First-principles data

According to r2SCAN meta-GGA, monoclinic FeCuLiF6 (space group C2, #5) has a calculated energy band gap of 1.31 eV. According to r2SCAN+D4, tetragonal germanium phosphide (GeP) (space group I4mm, #107) has a calculated energy band gap of 0.00 eV. As measured, GeP (C2/m) has a band gap of 0.9 eV. According to r2SCAN+rVV10, monoclinic Al4Zn2Cu2Te9 (space group C2, #5) has a calculated energy band gap of 1.73 eV. At the r2SCAN meta-GGA level, hexagonal Sc2Cs3Sb3 (space group P-62m, #189) shows a calculated energy band gap of 0.60 eV.